Calculated properties

Task: estimate the revPBE+D3 result for rock-salt barium monosulfide(110) surface in #225 (6.7 Å film).
Answer: electron affinity (EA) 1.47 eV
As measured, BaS (cubic, Fm-3m) has an electron affinity of 0.84 eV (800 K).

Q: What does HSE06@PBE give for monoclinic ordered Hf₀.₅Zr₀.₅O₂(010) surface in #7 (15.7 Å film)?
A: The electron affinity (EA) is 2.84 eV.

Task: estimate the PBE result for an ultrathin sheet of orthorhombic plumbous bromide in #64 (2 layers).
Answer: electron affinity (EA) 4.25 eV

Task: estimate the PBE result for a slab cut parallel to the (110) plane of cadmium(II) telluride (about 9 Å thick).
Answer: electron affinity (EA) 3.83 eV

Task: estimate the PBEsol result for a sheet of TiSn3S7Se in Cm (2 layers) (remark: doubtful).
Answer: electron affinity (EA) 6.09 eV

Q: What does PBEsol give for a (11-20) film of SrAl2Si2 (about 8 Å thick (on the ordered crystal's own axes), with Ca for the outermost Sr)?
A: The electron affinity (EA) is 3.58 eV.

Q: What does HSE06 give for an ultrathin sheet of ordered HfSe₀.₂₅S₀.₇₅Te (remark: doubtful)?
A: The electron affinity (EA) is 4.60 eV.

Q: What does LAK give for a slab cut parallel to the (11-20) plane of magnesium telluride (about 9 Å thick, with S for the outermost Te)?
A: The electron affinity (EA) is 2.85 eV.

Task: estimate the PBEsol result for an ultrathin sheet of ordered BiSbSe₀.₅Te₂.₅.
Answer: electron affinity (EA) 4.61 eV

Q: What does LDA give for a sheet of In2SeS in R3m (3 layers) (remark: doubtful)?
A: The electron affinity (EA) is 5.35 eV.

Task: estimate the HSE06 result for the (10-10) surface of 2H-SiC in P63mc (13.3 Å film, hydrogen-capped).
Answer: electron affinity (EA) 1.97 eV

Task: estimate the r2SCAN result for trigonal LiSbTe₂(10-10) surface in #164 (14.8 Å film).
Answer: electron affinity (EA) 4.05 eV

Q: What does LDA give for the (10-10) surface of cinnabar (HgS) in P3221 (8.3 Å film)?
A: The electron affinity (EA) is 4.82 eV.

Task: estimate the PBE+D3(BJ) result for an ultrathin sheet of orthorhombic diantimony tritelluride in #62 (1 layer).
Answer: electron affinity (EA) 4.00 eV

Task: estimate the HSE06 result for orthorhombic Si₃Ge₂Sn(100) surface in #44 (6.1 Å film, hydrogen-capped).
Answer: electron affinity (EA) 3.23 eV

Q: What does HSE06@PBE give for monoclinic ordered In₀.₅Al₀.₅N(010) surface in #8 (5.0 Å film)?
A: The electron affinity (EA) is 4.16 eV.

Q: What does r2SCAN give for the (001) surface of rock-salt AgCl in Fm-3m (5.4 Å film)?
A: The electron affinity (EA) is 4.14 eV.
In the lab, AgCl (Fm-3m) shows an electron affinity of 3 eV.

Task: estimate the HSE06@PBE result for the (10-10) surface of w-BN in P63mc (8.8 Å film).
Answer: electron affinity (EA) 1.99 eV
Measurements on BN (cubic, F-43m) find an electron affinity of -0.3 eV.

Task: estimate the LDA result for an ultrathin sheet of WMo₂S₆.
Answer: electron affinity (EA) 4.41 eV

Task: estimate the AM05 result for the (010) surface of SrCaCd4Sb4 in C2/m (9.4 Å film).
Answer: electron affinity (EA) 2.95 eV

Q: What does PBE give for an ultrathin sheet of AlB₃N₄?
A: The electron affinity (EA) is 1.51 eV.

Q: What does PBEsol give for a slab cut parallel to the (110) plane of muriate of potash (about 9 Å thick, with Rb for the outermost K)?
A: The electron affinity (EA) is 1.23 eV.

Task: estimate the PBE result for rhombohedral ordered ZnS₀.₅Te₀.₅(11-20) surface in #160 (8.1 Å film).
Answer: electron affinity (EA) 3.26 eV

Q: What does PBE give for trigonal GaAl₂AsSb₂(11-20) surface in #156 (8.6 Å film)?
A: The electron affinity (EA) is 4.03 eV.

Task: estimate the LDA result for tetragonal YScN₂(110) surface in #123 (9.5 Å film).
Answer: electron affinity (EA) 3.45 eV

Task: estimate the r2SCAN result for a Se_S⁰ center (next to 2 Hf and 1 Sn) in a sheet of Hf₃SnSe₂S₆ (36-atom cell).
Answer: electron affinity (EA) 6.25 eV

Q: What does PBE give for orthorhombic ordered InAs₀.₅Sb₀.₅(100) surface in #31 (9.1 Å film)?
A: The electron affinity (EA) is 4.00 eV.

Task: estimate the LDA result for monoclinic BeZnSTe(010) surface in #8 (5.8 Å film).
Answer: electron affinity (EA) 4.12 eV

Task: estimate the LDA result for an ultrathin sheet of In₃AlGa₂Se₆ (remark: doubtful).
Answer: electron affinity (EA) 4.94 eV

Q: What does HSE06 give for rock-salt calcium monotelluride(110) surface in #225 (11.1 Å film)?
A: The electron affinity (EA) is 2.54 eV.
Experimentally, CaTe (Fm-3m) has an electron affinity of 3.53 eV (temperature dependence of conductivity and thermionic emission).

Q: What does LDA give for the (11-20) surface of K4BePAs in R3m (14.2 Å film)?
A: The electron affinity (EA) is 2.09 eV.

Q: What does PBE give for trigonal Si₃GeSn₂(11-20) surface in #156 (8.4 Å film, hydrogen-capped)?
A: The electron affinity (EA) is 3.49 eV.